Within DFT (PBE), NaCo3C in Amm2 is found to have an energy of formation of 0.33 eV/atom.
Within SevenNet-0 (machine-learned potential), AlNiCu in P3m1 is found to have an energy of formation of -0.21 eV/atom.
Ga2SiO5 in Pnma was studied in DFT (PBEsol) (remark: doubtful: it includes the strain energy of another functional's geometry), where its energy of formation equals -2.21 eV/atom.
SiTa in I$\bar{4}$m2 was studied in PET-OMat-S (machine-learned potential), where its energy of formation equals 0.14 eV/atom.
Within PBE+U, PrFe$_{2}$F$_{8}$ in Fmm2 is found to have an energy of formation of -3.25 eV/atom.
LiIn in Pm$\bar{3}$m was studied in DFT (PBEsol), where its energy of formation equals -0.31 eV/atom.
GaScO$_{3}$ in I4/mcm was studied in DFT (PBE), where its energy of formation equals -1.94 eV/atom.
InAlSb$_{2}$ in P3m1 was studied in BLYP, where its energy of formation equals -0.29 eV/atom.
Within DFT (PBEsol), CoH$_{3}$ in R$\bar{3}$c (remark: doubtful: it includes the strain energy of another functional's geometry) is found to have an energy of formation of 0.14 eV/atom.
W$_{2}$S$_{3}$Se in P3m1 was studied in rev-vdW-DF2, where its energy of formation equals -0.86 eV/atom.
rock-salt AlSb in Fm-3m was studied in DFT (PBEsol), where its energy of formation equals 0.02 eV/atom. In the lab, AlSb (sphalerite, F-43m) shows a formation enthalpy of -12.44 kcal/mol (298 K, extrapolated from 800 K with constant ΔCp, solid-electrolyte emf).
Within PET-OMat-S (machine-learned potential), Ni$_{3}$Pt in R$\bar{3}$m is found to have an energy of formation of 0.02 eV/atom.
Within PET-MAD-S 1.6 (machine-learned potential), NbTi$_{3}$Si$_{2}$Ge$_{2}$ in Pm is found to have an energy of formation of -0.47 eV/atom.
Within DFT (PBEsol), NbZrTiN$_{3}$ in P3m1 is found to have an energy of formation of -1.67 eV/atom.
Within MACE-MPA-0 (machine-learned potential), AgCd$_{2}$CCl in P4/mmm is found to have an energy of formation of 0.29 eV/atom.
Within DFT-LDA, TiBrCl in Imma (remark: doubtful: it includes the strain energy of another functional's geometry) is found to have an energy of formation of -1.31 eV/atom.
LiAlSn$_{2}$O$_{6}$ in Pmm2 was studied in DFT (PBE), where its energy of formation equals -1.68 eV/atom.
Within revPBE, Al$_{4}$AsSb$_{3}$ in P$\bar{4}$m2 (remark: doubtful: it includes the strain energy of another functional's geometry) is found to have an energy of formation of -0.24 eV/atom.
IrAgCuIn in Pmmm was studied in SevenNet-0 (machine-learned potential), where its energy of formation equals 0.08 eV/atom.
Within WC, TaMoGe2Si2 in Cm (remark: doubtful: it includes the strain energy of another functional's geometry) is found to have an energy of formation of -0.36 eV/atom.
Within DFT-LDA, Ag$_{3}$Cu$_{3}$In$_{2}$ in Pmm2 is found to have an energy of formation of 0.00 eV/atom.
silicon dioxide in P6$_{3}$22 was studied in r²SCAN+D3(BJ), where its energy of formation equals -3.01 eV/atom. When SiO2 (P3121) is measured, the formation enthalpy is -910.9 kJ/mol, or -3.147 eV/atom (298 K, Kubaschewski thermochemical tables).
Within r2SCAN meta-GGA, ZrTa$_{3}$Si$_{4}$ in Pmm2 (remark: doubtful: it includes the strain energy of another functional's geometry) is found to have an energy of formation of -0.28 eV/atom.
Within PBE+U, FeMn$_{2}$Pb$_{2}$O$_{8}$ in P2$_{1}$/m is found to have an energy of formation of -1.46 eV/atom.